First-principles data

1. Gd2Cu5Ga12 [I4/mmm]: r2SCAN+rVV10 cell volume per atom 17 Å³ per atom
2. K2MnVCl6 [Fm-3m]: r2SCAN+U ρ 2.63 g/cm³
3. TiH [I-4m2, tetragonal]: DFT (PBEsol) ρ 4.28 g/cm³, electronic density of states at the Fermi level N(EF) 0.80 per eV per atom
4. Ba2SrCl6 [P-3m1, trigonal]: r2SCAN+rVV10 cell volume per atom 31 Å³ per atom
5. LaNi4Cu [P-6m2, hexagonal]: r2SCAN meta-GGA ρ 8.51 g/cm³, decomposition energy ΔEd (compound minus competing phases) 2 meV/atom, cohesive energy (E_coh) 4.63 eV/atom, electronic density of states at the Fermi level N(EF) 0.74 per eV per atom
6. Tm5Al2Si [I4/mcm, tetragonal]: r2SCAN meta-GGA cell volume per atom 24 Å³ per atom
7. Ta3Ni4Rh2Ga3 [I4/mmm, tetragonal]: r2SCAN meta-GGA bulk modulus B 222 GPa
8. Nd3O4Cl [Pmma, orthorhombic]: r2SCAN meta-GGA (remark: 4f moments left out) magnetization M 0.0 μB/atom
9. Ba2AuO2Cl [R-3m]: r2SCAN+rVV10 cell volume per atom 26 Å³ per atom
10. LiV2O5 [C2/m]: r2SCAN+U (remark: the magnetic order is undecided) largest atom-resolved magnetic moment 0.63 Bohr magnetons, magnetic polarization J 0.13 T, ferromagnetic stabilization energy relative to the lowest competing magnetic order 0.0 meV per magnetic atom
11. Lu5IrTl2 [I4/mcm, tetragonal]: r2SCAN meta-GGA (remark: the magnetic order is undecided) magnetization M 0.2 μB/atom
12. Ag2GeS3 [Cmc21]: r2SCAN meta-GGA ρ 4.76 g/cm³, decomposition energy ΔEd (compound minus competing phases) 0 meV/atom, cohesive energy (E_coh) 3.38 eV/atom [measured: density = 4.82 g/cm³ (orthorhombic, experimental)]
13. β-Li3VO4: r2SCAN+U formation energy per atom -2.5 eV/atom
14. TaPt2 [I4/mmm, tetragonal], non-spin-polarized: DFT (PBE) rigidity modulus 74 GPa, elastic modulus 202 GPa
15. vimsite (CaB2O2(OH)4): r2SCAN+rVV10 formation energy per atom -2.1 eV/atom
16. K2LiNbO4 [Pc]: r2SCAN meta-GGA ρ 2.99 g/cm³, cohesive energy (E_coh) 5.08 eV/atom
17. trigonal K2SiH6: DFT (PBE) ρ 1.61 g/cm³, decomposition energy ΔEd (compound minus competing phases) 18 meV/atom, cohesive energy (E_coh) 2.37 eV/atom
18. tetragonal LaNbO4, pH: 7: a Pourbaix diagram (r2SCAN, with tabulated energies of ions and oxides) energy above the Pourbaix hull at pH = 7 and E = 1.23 V 0.00 eV/atom, fraction of non-O, non-H atoms dissolved or released as gas at pH 7 and 1.23 V 0.0 %, V(O-containing solid products)/V(parent) at pH 7, E = 1.23 V 0.0
19. Hf4NiPt [P4/nbm]: DFT (PBE) bulk modulus B 143 GPa
20. MnGaGe [P4/nmm, tetragonal]: r2SCAN meta-GGA largest atom-resolved magnetic moment 3.42 Bohr magnetons, magnetic polarization J 0.00 T, Fermi-level spin polarization magnitude 0.0 %, ferromagnetic stabilization energy relative to the lowest competing magnetic order -18 meV per magnetic atom [measured: ordered moment = 1.66 μB (Cu2Sb type, for Mn, M(I) site), saturation magnetisation = 0.417 T (293 K)]
21. KCuFe2O4 [C2/m]: r2SCAN meta-GGA ρ 3.63 g/cm³, cohesive energy (E_coh) 4.67 eV/atom
22. LiFe3O2F6 [P-42_1m, tetragonal]: r2SCAN+U largest altermagnetic band splitting 0.32 eV, average altermagnetic spin splitting 0.081 eV, energy of the lowest non-altermagnetic order relative to the lowest altermagnetic order 13.7 meV per magnetic atom
23. NaB2F7 [Pnn2, orthorhombic]: DFT (PBE) decomposition energy ΔEd (compound minus competing phases) 5 meV/atom
24. Mn5CH3 [Cmcm, orthorhombic]: DFT (PBEsol) magnetization M 0.0 μB/atom
25. LiAlS2 [Pna21]: r2SCAN meta-GGA magnetization M 0.0 μB/atom
26. cubic PbHfO3 [Pm-3m, cubic]: HSE06 hybrid DFT cell volume per atom 14 Å³ per atom [measured: PbHfO3 (Pbam): volume = 14.10 Å³/atom (100 K, diffraction)]
27. Li4Ge3O8 [P4_132, cubic], non-spin-polarized: r2SCAN+U formation energy per atom -2.1 eV/atom
28. CoIn2 [Fddd]: r2SCAN meta-GGA ρ 8.64 g/cm³, decomposition energy ΔEd (compound minus competing phases) 54 meV/atom, cohesive energy (E_coh) 3.13 eV/atom, electronic density of states at the Fermi level N(EF) 0.50 per eV per atom [measured: density = 8.68 g/cm³ (CuMg2 type)]
29. RbKAu2Te2 [P-3m1, trigonal]: r2SCAN+rVV10 cell volume per atom 32 Å³ per atom
30. massicot (PbO): HSE06 hybrid DFT computed direct band gap 3.46 eV [measured: PbO (P4/nmm): smallest direct gap = 2.84 eV (300 K, optical absorption)]
31. K3Mg2PCl4 [R-3m, rhombohedral]: G0W0@r2SCAN, before the exciton one-shot GW bandgap before subtracting the exciton binding energy 4.22 eV
32. SbNH3Cl5 [P1, triclinic]: r2SCAN+D4 formation energy per atom -0.7 eV/atom